DFT results

Q: What does PBEsol give for Al₂NiRu (space group P4/mmm) (-3% biaxial strain in the (001) plane, other dimensions held)?
A: The lowest optical phonon at the zone centre (negative if imaginary) is 189.9 cm⁻¹.

Q: What does PBE give for beta-Ge3N4 (space group P63/m) (+1.6% uniaxial strain along [0001], other dimensions held)?
A: The lowest optical phonon at the zone centre (negative if imaginary) is 104.7 cm⁻¹ and the mean electronic relative permittivity is 5.363.

Task: estimate the r²SCAN result for α-nickel monosulfide (space group P6₃/mmc) (+3.6% biaxial strain in the (0001) plane).
Answer: lowest optical phonon at the zone centre (negative if imaginary) 38.92 cm⁻¹

Q: What does PET-MAD-S 1.6 (machine-learned potential) give for CuF₅Li₄ (space group R-3m)?
A: The lowest optical phonon at the zone centre (negative if imaginary) is -68.32 cm⁻¹.

Task: estimate the MEAM (force field) result for Co₇Ni (space group Pmm2).
Answer: lowest optical phonon at the zone centre (negative if imaginary) 155.9 cm⁻¹

Task: estimate the SevenNet-0 (machine-learned potential) result for Pb2RuSnO6 (space group I4/m).
Answer: lowest optical phonon at the zone centre (negative if imaginary) -109.2 cm⁻¹

Q: What does PBE give for Pb₂ZrTiO₆ (PZT 50/50) (space group Pmm2)?
A: The lowest optical phonon at the zone centre (negative if imaginary) is 45.21 cm⁻¹, the mean electronic relative permittivity is 6.146 and the long-wavelength refractive index (mean over directions) is 2.479.
Experimentally, PbZr0.5Ti0.5O3 (alloy, P4mm) has a refractive index of 2.54 (film, ellipsometry at 633 nm). Experimentally, PbZr0.5Ti0.5O3 (perovskite, P4mm) has an electronic permittivity of 5.64 (film, spectroscopic ellipsometry).

Task: estimate the PBE result for CsNiCl3-type caesium cadmium bromide (+2% uniaxial strain along [11-20]).
Answer: lowest optical phonon at the zone centre (negative if imaginary) 13.28 cm⁻¹, mean electronic relative permittivity 3.237 and long-wavelength refractive index (mean over directions) 1.799
When unstrained CsCdBr3 (P63/mmc) is measured, the refractive index is 1.76 (at 1000 nm, quoted in a review table).